Calculations on trigonal In5AlSb6 (#156) with GGA-PBEsol yield a formation enthalpy of -0.06 eV atom⁻¹. With r2SCAN+D3(BJ), we obtain for laitakarite (Bi4Se2S) (at 4.5 GPa) a lattice parameter a of 4.158 Å, a c of 38.23 Å, a calculated density of 8.930 g/cm³, an average distance from each atom to its closest neighbor of 2.890 Å, a shortest Bi–neighbor distance in the first coordination shell of 2.843 Å and a first-shell Bi bond distance (max.) of 2.967 Å. In experiments on Bi4Se2S (R-3m) at ambient pressure, a = 4.224, c = 39.94 Å (least-squares re-refinement of the X-ray powder data of Vorma). In experiments on Bi4Se2S (laitakarite, R-3m) at ambient pressure, the density is 8.12 g/cm³. With DD-r2SCANH, we obtain for TlInCl3 (R3) (+0.75% biaxial strain in the (0001) plane) a theoretical band gap of 3.67 eV. With MS-B86bl, we obtain for hexagonal Ta4ZnC2P (#187) a formation enthalpy of -0.56 eV atom⁻¹. Calculations on tetragonal BaZrCu (#129) with HSE yield a theoretical band gap of 0.00 eV. Calculations on monoclinic In2CuGa3O6 (#12) (-1.5% biaxial strain in the (001) plane) with GGA-PBEsol yield a lowest optical phonon frequency at Γ (imaginary shown as negative) of 41.64 cm-1. With r2SCAN+D3(BJ), we obtain for monoclinic In2Ga2Se3Te (#8) a mean bond length at the Se site for 3-fold coordination of 2.574 Å. With r2SCAN+D3(BJ), we obtain for tetragonal LaMnAs (#129) (remark: doubtful) a bulk modulus B_0 of 71 GPa. With PET-OMAD-S (machine-learned potential), we obtain for zincblende cobalt mononitride an atomic volume of 9.2 Å³/atom. Calculations on orthorhombic TiPd martensite (+3.38% shear strain between [001] and [100]) with HSE yield a D(E) averaged from about 0.2 eV below to about 0.2 eV above E_F of 0.764 states/eV per atom, a Fermi-surface average of v_F of 3.920 10⁵ m/s, a strain energy per atom of 1.872 meV atom⁻¹ and a tangential stress of 1.240 GPa. With r²SCAN, we obtain for tetragonal Al2SnSe (#122) (remark: doubtful) a hole effective mass (harmonic mean over directions) of 0.494 m₀. With GGA-PBEsol, we obtain for Lu4CNO2 (I4/mmm) an atomic volume of 13.0 Å³/atom. With GGA-PBEsol, we obtain for rhombohedral Cd4Zn3S6Se (#160) (+1% biaxial strain in the (0001) plane) a lowest optical phonon frequency at Γ (imaginary shown as negative) of 24.76 cm-1. With GLLB-SC, we obtain for InAl2N3 (P-3m1) a theoretical smallest valence-to-conduction band gap at the same k-point of 4.393 eV. With revTPSS, we obtain for tetragonal VW (#129) a theoretical band gap of 0.00 eV. With HISS, we obtain for triclinic BeAl2Te3Se (#1) (-1.5% uniaxial strain along [100]) a theoretical band gap of 2.69 eV.